Calculated properties

α-Bi2O3 in P21/c
functional: r2SCAN, corrected for spin-orbit coupling
formation energy: -1.1 eV/atom
lab value: formation enthalpy = -570.7 kJ/mol (298 K, Kubaschewski thermochemical tables)

cubic NaH (sodium hydride) in #225
functional: PET-OMATPES (a learned potential that was trained on r2SCAN), at its own relaxed structure and not DFT's
formation energy: -0.3 eV/atom
lab value: formation enthalpy = -56.3 kJ/mol (rock-salt, 298 K)

cubic S$_4$TaTl$_3$ in #217
functional: SCAN
lattice constant a: 7.709 Å
lab value: a = 7.67 Å (diffraction)

B2 iron monoaluminide, at the r2SCAN geometry
functional: RPA
cohesive energy: 3.98 eV per atom

monoclinic cupric fluoride
functional: revTPSS
formation energy: -1.4 eV/atom
lab value: formation enthalpy = -542.7 kJ/mol, or -1.875 eV/atom (298 K)

Heusler Mn2VAl in Fm-3m
functional: MS2
net magnetic moment: 0.5 μB/atom
lab value: saturation moment per atom = 0.485 μB (L21, 5 K)

D88 Si$_3$Zr$_5$
functional: PBE0
formation energy: -0.9 eV/atom
lab value: formation enthalpy = -138 kcal/mol (298 K)

Heusler Pd2HfAl in Fm-3m
functional: OFR2
volume: 16 Å³/atom

KSb in P21/c
functional: DFT (PBE)
volume: 40 Å³/atom
lab value: volume = 37.95 Å³/atom (diffraction)

chalcopyrite zinc tin diphosphide in #122
functional: revPBE+D3
remark: of the electrons alone, at long wavelengths
refractive index: 3.40
birefringence: 0.00195

rhombohedral InNaSe$_2$ in #166, at the r2SCAN geometry
functional: evGW0
calculated band gap: 2.4 eV

rock-salt potassium bromide in #225
functional: r2SCAN+rVV10
longitudinal speed of sound: 3.26 km/s
transverse speed of sound: 1.81 km/s
Debye temperature: 174 K
lab value: longitudinal speed of sound = 3.08 km/s (at 298 K), transverse speed of sound = 1.685 km/s (NaCl structure, polycrystal, derived from elastic constants and density, VRH average), Debye temperature = 174 K (cubic)

NaCl-type sodium bromide
functional: BLYP
highest phonon at Γ with LO-TO splitting: 186 cm⁻¹
LO phonon at Γ: 186 cm⁻¹
lab value: zone-centre LO phonon = 209 cm⁻¹ (infrared reflectivity oscillator fit)

monazite neodymium orthophosphate
functional: BEEF-vdW
elastic constant C33: 162 GPa
elastic constant C44: 51.7 GPa
elastic constant C66: 50.0 GPa

YAuGe in P63mc
functional: PBE+D3
lattice constant a: 4.432 Å
lattice constant c: 7.200 Å
lab value: a = 4.41, c = 7.309 Å (diffraction)

trirutile-type magnesium ditantalate
functional: r2SCAN meta-GGA
remark: of the electrons alone, at long wavelengths
refractive index: 2.16
birefringence: 0.0976
lab value: refractive index = 2.07 (in the basal plane, direct focusing in a polarizing microscope)